First-principles data

FePSe (space group No. 14) was studied in r2SCAN, where its calculated widest gap near the Fermi level equals 0.287 eV and its calculated gap between filled and empty levels equals 0.287 eV.

A neutral Rb vacancy defect (v_Rb) in ordered Cs1.5Rb0.5HgSn (space group No. 6) (32-atom host supercell) was studied in HSE06, where its calculated widest gap near the Fermi level equals 0.523 eV, its calculated gap between filled and empty levels equals 0.000 eV, its net spin moment of the cell equals 1 μB and its largest spin moment on one atom equals 0.105 μB.

Bi on the Ca site (Bi_Ca) in ordered Sr0.75Ca0.25F2 (space group No. 139) (1/4 substitution) was studied in HSE06 (remark: doubtful: the run may have ended in a false, metastable or unconverged electronic or spin state), where its calculated widest gap near the Fermi level equals 6.393 eV and its calculated gap between filled and empty levels equals 0.000 eV.

Vanadium on the Ga site in Ga2S2Te (space group No. 109) (1/12 substitution) was studied in r2SCAN (remark: doubtful), where its calculated widest gap near the Fermi level equals 1.028 eV.

S on the P site (S_P) (site 1 of 2) in ordered MgSiP1.5As0.5 (space group No. 5) (16.7% S doping) was studied in r²SCAN+D4, where its calculated widest gap near the Fermi level equals 1.203 eV and its calculated gap between filled and empty levels equals 0.000 eV.

ordered Mg0.75Cd0.25O (space group No. 65) was studied in HSE06, where its calculated widest gap near the Fermi level equals 4.021 eV and its calculated gap between filled and empty levels equals 4.021 eV.

SrMnTeO6 (space group No. 149) was studied in r²SCAN0, where its calculated widest gap near the Fermi level equals 5.136 eV, its calculated gap between filled and empty levels equals 5.136 eV and its largest spin moment on one atom equals 2.800 μB.

S on the Se site (S_Se) in Th2N2Se (space group No. 164) (1/6 substitution) was studied in r²SCAN+D4, where its calculated widest gap near the Fermi level equals 1.692 eV and its calculated gap between filled and empty levels equals 1.692 eV.

Ir on the Si site (Ir_Si) in HP3-silicon(IV) sulfide (1/8 substitution) was studied in MVS, where its calculated widest gap near the Fermi level equals 1.318 eV and its calculated gap between filled and empty levels equals 0.000 eV.

Within HSE06, Ru on the In site (Ru_In) (site 4 of 4) in In6P5As (space group No. 25) (1/12 substitution) (remark: doubtful: a hybrid seldom loses a moment, so this one has probably kept a false state from its start) is found to have a calculated widest gap near the Fermi level of 0.503 eV, a calculated gap between filled and empty levels of 0.000 eV, a net spin moment of the cell of 0.000 μB and a largest spin moment on one atom of 0.000 μB.

Mg on the Cd site (Mg_Cd) (site 1 of 2) in Cd2Zn5S7 (space group No. 8) (1/4 substitution) was studied in HSE06, where its calculated widest gap near the Fermi level equals 2.983 eV and its calculated gap between filled and empty levels equals 2.983 eV.

Within r²SCAN+rVV10, Ta substituting for In in InGaZnO4 (space group R3m) (1 in 4) is found to have a calculated widest gap near the Fermi level of 1.671 eV and a calculated gap between filled and empty levels of 0.000 eV. In experiments on undoped InGaZnO4 (R-3m), the band gap is 3.27 eV (powder, optical gap).

InGa2TeSe2 (space group P1) was studied in HSE06+D3(BJ), where its calculated widest gap near the Fermi level equals 1.258 eV and its calculated gap between filled and empty levels equals 1.258 eV.

Within LDA, a neutral K-on-Rb antisite in RbKMg2Bi2 (space group P4mm) (24-atom cell) is found to have a calculated widest gap near the Fermi level of 0.276 eV and a calculated gap between filled and empty levels of 0.276 eV.

Bi on the Sn site (Bi_Sn) (next to 3 S and 3 Te) in SnGe2STe2 (space group No. 6) (1/4 substitution) was studied in LDA, where its calculated widest gap near the Fermi level equals 0.253 eV and its calculated gap between filled and empty levels equals 0.000 eV.

Within HSE06, Ge on the Nb site (Ge_Nb) in NbVO5 (space group No. 62) (1/4 substitution) is found to have a calculated widest gap near the Fermi level of 3.143 eV and a calculated gap between filled and empty levels of 0.000 eV.

Within LDA, Si on the Al site (Si_Al) (site 2 of 2) in Ga2Al2BAs5 (space group No. 160) (1/8 substitution) is found to have a calculated widest gap near the Fermi level of 0.434 eV and a calculated gap between filled and empty levels of 0.000 eV.

Within r²SCAN+rVV10, a neutral Po interstitial in Pb2Bi2S3Po2 (space group P-3m1) (36-atom cell) is found to have a calculated widest gap near the Fermi level of 0.286 eV and a calculated gap between filled and empty levels of 0.000 eV.

Within B3LYP, chalcopyrite ZnSnAs2 (space group I-42d) is found to have a calculated widest gap near the Fermi level of 1.081 eV and a calculated gap between filled and empty levels of 1.081 eV. Experimentally, it has a band gap of 0.59 eV (single crystal).

Within HSE06, Sc substituting for Zn in ZnTe (space group F-43m) (1 in 16) is found to have a calculated widest gap near the Fermi level of 1.980 eV, a calculated gap between filled and empty levels of 0.128 eV and a largest spin moment on one atom of 0.649 μB. When undoped ZnTe (F-43m) is measured, the band gap is 2.26 eV (298 K).

Within HSE06, a neutral Cd vacancy (site 4 of 4) in Cd7ZnS8 (space group Imm2) (32-atom cell) is found to have a calculated widest gap near the Fermi level of 1.168 eV and a calculated gap between filled and empty levels of 0.000 eV.

Within LDA, In on the Tl site (In_Tl) in ScTlGeBr6 (space group No. 149) (1/6 substitution) is found to have a calculated widest gap near the Fermi level of 2.406 eV and a calculated gap between filled and empty levels of 2.406 eV.

Al6As5Sb (space group Pmm2) was studied in TM, where its calculated widest gap near the Fermi level equals 0.866 eV and its calculated gap between filled and empty levels equals 0.866 eV.

A neutral Hg-on-In antisite defect (Hg_In) in RbHg2InTe4 (space group No. 23) (32-atom host supercell) was studied in HSE06, where its calculated widest gap near the Fermi level equals 1.438 eV and its largest spin moment on one atom equals 0.149 μB.